When tetragonal ordered MgSe₀.₄Te₀.₆ (space group I-4m2) is calculated with GGA-PBE, the computed lowest direct bandgap is 2.089 eV.
When tetragonal Ca₂TiCrO₆ (space group P4/mmm) is calculated with PET-OMat-S (machine-learned potential), the isotropic shear modulus μ (Hill approximation) is 69.35 GPa, the Young's modulus (Voigt–Reuss–Hill average) is 183.5 GPa, the elastic tensor component C11 is 292.2 GPa, the elastic tensor component C12 is 104.9 GPa, the elastic tensor component C13 is 119.1 GPa and the elastic tensor component C33 is 282.9 GPa.
We ran optB88-vdW on orthorhombic ordered TiTa₀.₅Nb₀.₅N₂ (space group Pmm2) (on the lattice of Zr2TaNbN4) and found that its N(E) within ~0.2 eV of E_F is 0.484 states/eV per atom.
When tetragonal Ruddlesden-Popper Sr₃Hf₂O₇ is calculated with MACE-MPA-0+D3(BJ) (machine-learned potential), the atomic volume is 14.7 Å^3/atom.
When tetragonal BaTiO3 (space group P4mm) (+1% biaxial strain in the (100) plane) is calculated with GGA-PBEsol (remark: without LO-TO splitting), the ω_max(Γ) is 532 cm-1. Experiment gives unstrained BaTiO3 (P4mm) a highest zone-centre phonon of 519 cm⁻¹ (polycrystal, Raman).
When HfZr2SiO8 (space group I-4) is calculated with mBJ (remark: doubtful), the electron effective mass is 4.38 m_e.
We ran GGA-PBEsol on cubic B₄SbAs₃ (space group P-43m) and found that its Poisson's ratio (Voigt–Reuss–Hill average) is 0.162, its empirically predicted hardness H_V is 17.03 GPa, its longitudinal sound velocity v_l (polycrystalline) is 7.120 km s⁻¹, its transverse sound velocity v_t of the polycrystalline aggregate is 4.523 km s⁻¹ and its Debye temperature Θ_D from the average sound velocity is 604.8 K.
When tetragonal NaAgSe (space group P4/nmm) is calculated with PET-MAD-S 1.6+D3(BJ) (machine-learned potential), the isotropic shear modulus μ (Hill approximation) is 12.77 GPa, the Young's modulus (Voigt–Reuss–Hill average) is 34.66 GPa, the elastic tensor component C11 is 62.58 GPa, the elastic tensor component C12 is 24.05 GPa, the elastic tensor component C13 is 32.41 GPa and the elastic tensor component C33 is 62.67 GPa.
When orthorhombic ordered GaTe₀.₅Se₀.₅ (space group Fmmm) is calculated with PET-OMAD-S (machine-learned potential), the formation enthalpy is -0.30 eV per atom.
When wurtzite SiGe (space group P63mc) is calculated with r2SCAN+SOC, the computed lowest direct bandgap is 0.716 eV.
When hexagonal SrTiO₃ (space group P6₃/mmc) (+1% uniaxial strain along [1-100]) is calculated with MACE-MPA-0+D3(BJ) (machine-learned potential), the strain energy is -0.292 meV/atom and the stress along the uniaxial loading direction (positive for tension) is 1.402 GPa.
When monoclinic NaAg₂VF₆ (space group P2₁/c) is calculated with PBE+U, the net magnetization is 0.20 μB per atom.
We ran GGA-PBE on orthorhombic ordered Ni₂In₀.₅Ga₀.₅Sn (space group Pmmm) and found that its atomic volume is 15.7 Å^3/atom.
When hexagonal Hf₃Bi (space group P6₃/mmc) is calculated with r2SCAN+SOC, the N(E) within ~0.2 eV of E_F is 1.179 states/eV per atom.
We ran PBE+D3(BJ) on rhombohedral GeC (space group R-3m) (at 1.5 GPa) (remark: doubtful) and found that its lattice constant c is 19.77 Å.
When ScGaAl2N4 (space group Pm) (+1.6% biaxial strain in the (001) plane) is calculated with mBJ, the computed band gap is 4.05 eV.
We ran r²SCAN on monoclinic NbMoS₃ (space group P2₁/m) (+2.25% shear strain between [001] and [010]) and found that its mean nearest-neighbour distance is 2.419 Å, its d_min(S–first shell) is 2.331 Å and its first-shell S bond distance (max.) is 2.791 Å.
When MnFe2Co2Ni7 (space group P-4m2) is calculated with GGA-PBEsol, the cell length a is 3.512 Å, the lattice constant c is 10.43 Å, the mass density is 8.978 g cm⁻³ and the mean nearest-neighbour distance is 2.452 Å.
We ran GGA-PBE on TaNb3N4 (space group Pmm2) (at 1.5 GPa) and found that its computed band gap is 0.42 eV.
We ran HSEsol on a sheet of ScAlO3 (remark: doubtful) and found that its valence band maximum below the vacuum level is 9.15 eV.
When Li8IrO6 (space group R-3) (at 2.5 GPa) is calculated with GGA-PBEsol, the atomic volume is 8.2 Å^3/atom.
When trigonal ordered Sn₀.₂₅Ge₀.₂₅Si₀.₅O₂ (space group P321) (P321 order with 0% unlike pairs) is calculated with GGA-PBEsol, the atomic volume is 18.2 Å^3/atom.
We ran GGA-PBEsol on MoPt2 (space group Immm) and found that its N(E) within ~0.2 eV of E_F is 0.643 states/eV per atom and its mean Fermi velocity ⟨v_F⟩ is 5.094 10⁵ m/s.
When monoclinic LaLuTa₂O₈ (space group C2) is calculated with GGA-PBE, the hole effective mass m_h* harmonically averaged over directions is 1.971 m_e.